YbCd2Sb2 (P-3m1): calculated and measured properties

### Lattice constant c
| source | value | notes |
|---|---|---|
| lab | 7.566 Å | single crystal, single-crystal X-ray diffraction |
| DFT-r2SCAN | 7.488 Å | calculated |

### Lattice constant a
| source | value | notes |
|---|---|---|
| lab | 4.651 Å | single crystal, single-crystal X-ray diffraction |
| DFT-r2SCAN | 4.665 Å | calculated |